Computed values

[vdW-DF-cx] TaMnRuAl in #216, under biaxial strain of -1.5% in the (001) plane: density of states within about 0.2 eV of the Fermi level = 0.848 states/eV per atom, mean Fermi velocity = 2.300 10⁵ m/s, spin polarisation near the Fermi level = -72.04 %, largest spin moment on one atom = 0.846 μB, energy relative to the unstrained cell = 7.382 meV/atom, mean in-plane stress, positive in tension = -5.722 GPa
[PBEsol] L10 PtFe in P4/mmm, at 3 GPa: change in volume = -1.302 %
[WC] Ag2CoSn in P4/nmm, +3.6% shear strain between [001] and [110]: density of states within about 0.2 eV of the Fermi level = 0.465 states/eV per atom
[GLLB-SC] cubic sodium tetraselenoantimonate in #217, under biaxial strain of +2% in the (001) plane: calculated smallest direct gap = 2.090 eV
[LDA] AlB2-type TaB2 in P6/mmm: volume = 9 Å³/atom [lab value: volume 8.81 Å³/atom (diffraction)]
[LDA] MgGeN2 in R3m: bulk modulus = 149 GPa
[HSE06@PBE] antifluorite Li2Te in Fm-3m, at 1.5 GPa: calculated smallest direct gap = 4.156 eV
[rev-vdW-DF2] SiCN2H5BrCl2 in #25: calculated smallest direct gap = 1.267 eV
[r²SCAN] CaMg2Sb2 in #164, using the CaMg2Bi2 cell parameters: hole mass (harmonic mean over directions) = 0.256 m_e, shear modulus (Hill average) = 25.44 GPa, Young's modulus (Hill average) = 60.99 GPa, elastic constant C11 = 71.37 GPa, elastic constant C12 = 20.10 GPa
[PBE] SbBa3 in #225: lowest optical phonon at the zone centre (negative if imaginary) = 36.45 cm⁻¹
[r²SCAN] VTaO4 in I-4m2, spins alternating (110) planes (remark: doubtful): density of states within about 0.4 eV of the Fermi level = 0.212 states/eV per atom
[SevenNet-0 (machine-learned potential)] Ge3HfTi2O9 in #99: lowest optical phonon at the zone centre (negative if imaginary) = -168.1 cm⁻¹
[SevenNet-l3i5+D3(BJ) (machine-learned potential)] In2O3 in Pnma: volume = 12 Å³/atom [lab value: In2O3 (R-3c): volume 12.61 Å³/atom (diffraction)]
[r²SCAN] Hf2Zr5N7 in C2/m, C2/m order with 38% unlike pairs: formation energy = -2.0 eV/atom
[vdW-DF-cx] boron nitride in #194 (remark: without LO-TO splitting): highest zone-center phonon = 1348 cm-1 [lab value: highest zone-centre phonon 1366 cm⁻¹ (hexagonal, AA' stacking, Raman spectroscopy)]
[PBEsol] PNbS4 in #82 (remark: doubtful): elastic constant C44 = 10.13 GPa, Poisson's ratio (Hill average) = 0.321, longitudinal speed of sound in a polycrystal = 2.639 km/s, transverse speed of sound in a polycrystal = 1.354 km/s, elastic Debye temperature = 155.2 K
[PBE] GePb2O6 in #5: formation energy = -1.0 eV/atom
[r²SCAN] Al2NP in #164: density of states within about 0.2 eV of the Fermi level = 0.280 states/eV per atom, mean Fermi velocity = 10.18 10⁵ m/s
[PBE+SOC] Al4P2AsSb in #111: calculated smallest direct gap = 0.451 eV
[PBE] SnSi6C7 in #119, under biaxial strain of +2% in the (001) plane: calculated band gap = 1.0 eV
[MACE-MPA-0 (machine-learned potential)] Cd2HfSnO6 in P4/mmm: formation energy = -1.9 eV/atom
[r²SCAN] orthorhombic tridymite (silicon(IV) oxide) in #20: volume = 15 Å³/atom [lab value: volume 15.08 Å³/atom (diffraction)]
[mBJ] NaLiNb2O6 in R3, +2.4% biaxial strain in the (0001) plane (remark: doubtful: the k-points may have missed a band edge, or a crossing of bands): electron effective mass = 1.43 m_e
[PBEsol] potassium yttrium tetrafluoride in #166, under uniaxial strain of -1.2% in the [11-20] direction: energy relative to the unstrained cell = 0.748 meV/atom, uniaxial stress, positive in tension = -1.035 GPa
[PBEsol] Al3P2As in P3m1, -3.6% biaxial strain in the (0001) plane (remark: without LO-TO splitting): highest zone-center phonon = 453 cm-1
[PBE] Co2CuAl2 in #166, under biaxial strain of -3.6% in the (0001) plane: volume = 12 Å³/atom
[PBEsol] In5P2As3 in #160, under biaxial strain of -1.5% in the (11-20) plane: lattice constant a = 4.213 Å, lattice constant c = 51.21 Å, density = 5.377 g/cm³, mean distance to the nearest neighbour = 2.561 Å, shortest distance from P to its first shell of neighbours = 2.529 Å, longest distance from P to its first shell of neighbours = 2.572 Å
[PBE] KCoNiIn9 in P-6m2, +1.2% biaxial strain in the (10-10) plane (remark: doubtful: the k-mesh, or the interpolation on it, may be too coarse): density of states within about 0.4 eV of the Fermi level = 0.335 states/eV per atom
[B3LYP] CsSnIBr2 perovskite in #123, under uniaxial strain of -2% in the [110] direction: calculated smallest direct gap = 1.456 eV [lab value: unstrained CsSnIBr2 (alloy, Pm-3m): band gap 1.62 eV (diffuse reflectance)]
[PBE] Lu3Fe6Ni2Al in #194: formation energy = -0.2 eV/atom
[r²SCAN] W in Im-3m: volume = 16 Å³/atom [lab value: volume 15.85 Å³/atom (diffraction)]
[PBE] GeSi3O8 in #5, under biaxial strain of +1% in the (001) plane: volume = 16 Å³/atom